Within PET-MAD-S 1.6 (machine-learned potential), ordered CdS₀.₂Se₀.₈ (Immm) (remark: without LO-TO splitting) is found to have a highest zone-center phonon of 216 cm-1.
chalcopyrite AgAlS2 (I-42d) was studied in HSE06@PBE, where its computed smallest direct gap equals 3.161 eV. In the lab, it shows a band gap of 3.13 eV (single crystal, room-temperature gap).
An isolated sheet of WAsBr (+2% biaxial strain in its plane) was studied in HSE06@PBE (remark: doubtful), where its ionization potential equals 5.98 eV.
Within PET-MAD-S 1.6 (machine-learned potential), CuPt-ordered GaP₀.₅As₀.₅ (+2.25% biaxial strain in the (0001) plane) (remark: without LO-TO splitting) is found to have a highest zone-center phonon of 339 cm-1.
ZnZrN₂ (Ima2) was studied in GGA-PBEsol (remark: doubtful), where its hole mass (harmonic mean over directions) equals 0.774 m_e.
Within PBE0@PBE, ordered In₀.₅Al₀.₅P (P-4m2) (+1% uniaxial strain along [001]) is found to have a computed band gap of 2.87 eV. Measurements on In0.5Al0.5P (alloy, F-43m) find a smallest direct gap of 2.69 eV (film, 5 K).
Within GGA-PBEsol, Fe₃Co₃Pb₂C₂ (Pmmm) (+0.5% biaxial strain in the (100) plane) is found to have a density of states within about 0.2 eV of the Fermi level of 1.002 states/eV per atom, a spin polarisation near the Fermi level of -17.45 %, a largest spin moment on one atom of 1.581 μB, an energy relative to the unstrained cell of 0.109 meV/atom and a mean in-plane stress, positive in tension of 1.440 GPa.
Co₃NiSi₈ (C2/m) (+0.5% biaxial strain in the (001) plane) was studied in GGA-PBE, where its density of states within about 0.4 eV of the Fermi level equals 0.286 states/eV per atom, its energy relative to the unstrained cell equals 0.459 meV/atom and its mean in-plane stress, positive in tension equals 1.197 GPa.